DFT results

* Bi8TiF6 [C2/m, no. 12]: r²SCAN average volume per atom 26.5 Å^3/atom
* cubic ZrW2O8 [P2_13, no. 198]: r²SCAN static k value 11.5
* SrClF5 [P-1, no. 2]: PBE0 optical dielectric constant 2.09, lowest zone-centre optical mode frequency 42 cm-1, highest Γ-point phonon frequency including LO–TO splitting 768 cm-1
* Ca4CdO5 [I4/m, no. 87]: r²SCAN CB to CB+1 separation ΔE at the CBM k-point 2.62 eV, minimum splitting between the top two valence bands near the VBM 0.23 eV, hole effective mass in the lightest direction 0.72 m_e, largest principal effective mass of holes 18.4 m_e, magnitude of the exchange splitting of the valence band edge 0.00 eV, splitting between the top two valence bands at the VBM 0.42 eV
* NiPtRh2O6 [R3]: r²SCAN+U (remark: the magnetic order is undecided) magnetization M 0.00 μ_B/atom
* MgAl2O4 [Imma, no. 74], temperature: 300, grain: 20: Boltzmann equation in PET-MAD, on a structure that the potential relaxed and DFT didn't direction-averaged κL for 20 nm grains at room temperature from the phonon BTE with an MLIP 12.22 W/(m·K)
* SrNd2B15H2 [P4/mmm, no. 123]: r²SCAN G 93 GPa, elastic modulus 225 GPa
* Nd2MgSnO6 [P2_1/c, no. 14]: r²SCAN heat of formation -3.04 eV atom⁻¹
* rhombohedral perovskite LaAlO3, temperature: 300: r²SCAN lattice thermal conductivity along the most conductive direction at room temperature (BTE, r2SCAN) 11.53 W/(m·K), average LTC at room temperature excluding isotope scattering, from r2SCAN Boltzmann transport calculations 10.19 W/(m·K), four-phonon contribution to the total scattering rate of heat-carrying phonons at room temperature (BTE, r2SCAN) 9.5 %, Λ50 at room temperature (phonon BTE, r2SCAN) 4.3 nm, phononic thermal conductivity κph parallel to the crystallographic a axis at room temperature from the BTE at the r2SCAN level 9.51 W/(m·K), r2SCAN lattice thermal conductivity κL in the b direction at room temperature from the phonon Boltzmann equation 9.51 W/(m·K); vs experimental value: thermal conductivity 11.5 W/(m K) (295 K, dc heated bar)
* Zr4WGe3 [P-31m, no. 162], spin-orbit: if heavy: the Boltzmann equation for a metal (r²SCAN, scaled by Ziman's formula, with PBEsol's spin-orbit correction) phonon-limited resistivity at 77 K from the Ziman formula (r2SCAN, including any spin-orbit correction) 24.41 micro-ohm cm
* CaOsB2 [Pnma, no. 62]: r²SCAN theoretical band-gap energy 0.00 eV
* Cd2ZnI6 [P-31m, no. 162]: r²SCAN mass density 5.26 g/cm^3, formation energy ΔEcp relative to the most competing phases 48 meV/atom, cohesive energy 1.91 eV atom⁻¹
* IrAl4 [C2/m, no. 12]: r²SCAN formation energy ΔEcp relative to the most competing phases 85 meV/atom, electronic DOS g(EF) 0.26 per eV per atom
* Ba2AgP [Fm-3m]: HSE06 theoretical band-gap energy 0.62 eV
* K2AuAsS4 [P2_1/m, no. 11]: TASK theoretical difference between the minimum direct gap and the fundamental gap with the TASK functional 0.00 eV
* B22P3S4 [P-3m1, no. 164]: r²SCAN formation energy ΔEcp relative to the most competing phases 11 meV/atom
* ordered BeSn0.5Ge0.5P2 [I-4, no. 82]: r²SCAN theoretical band-gap energy 1.17 eV
* Pb4Ta6O19 [I23, no. 197]: r²SCAN theoretical Eg (direct) 3.28 eV
* NaInP [C2/m, no. 12]: r²SCAN average volume per atom 25.2 Å^3/atom
* MgAg3 [P4/mmm, no. 123]: r²SCAN mass density 8.27 g/cm^3, formation energy ΔEcp relative to the most competing phases -6 meV/atom, cohesive energy 2.71 eV atom⁻¹, electronic DOS g(EF) 0.28 per eV per atom
* Pb3Rh2Se3 [R-3, no. 148]: r²SCAN+rVV10 G 36 GPa, elastic modulus 95 GPa
* SnTe [Pnma, no. 62]: HSE06 with spin-orbit coupling minimum direct gap minus fundamental gap from HSE06 with spin-orbit coupling 0.42 eV, HSE06 band gap reduction due to spin-orbit coupling 0.10 eV
* GaGe [F-43m, no. 216]: r²SCAN heat of formation 0.18 eV atom⁻¹
* Cs8HgIn10 [P4/nnc, no. 126]: r²SCAN bulk modulus 11 GPa
* ordered inverse spinel Mg2SnO4 [P4_122, no. 91], carriers: electrons: HSE06 smallest HSE06 direct gap between the first and second conduction bands near the band edge 2.08 eV, HSE06 minimum same-k energy spacing from the lowest conduction band to the next near the conduction band minimum (up to 5 eV) 2.08 eV
* MgCoRhS4 [Imma]: r²SCAN G 43 GPa, elastic modulus 113 GPa
* VBO4 [C2221]: r²SCAN magnetization M 0.00 μ_B/atom
* thortveitite-type Sc2Si2O7: HSE06 theoretical band-gap energy 6.42 eV
* Ba2SrC4N2 [P2_1/c, no. 14], temperature: 300: derived from AMSET without the carriers' screening of phonons (r²SCAN's bands fitted to HSE06's, with spin-orbit coupling), and from the phonons' Boltzmann equation (r²SCAN) dimensionless figure of merit at 900 K, optimised over electron concentration, with the phonon thermal conductivity scaled from 300 K 0.71
* Sc2MgTiB4N2 [R3m, no. 160], spin-orbit: if heavy: phonons alone in r²SCAN, at 300 K ρph(300 K) 35.02 micro-ohm cm, conduction-electron mean free path at room temperature calculated with r2SCAN plus any correction for spin-orbit interaction 5.7 nm
* AgZn4Pd2AuO8 [Pmmm, no. 47]: HSE06 average volume per atom 12.8 Å^3/atom
* TiV2O7 [Pbca, no. 61]: r²SCAN+U heat of formation -2.61 eV atom⁻¹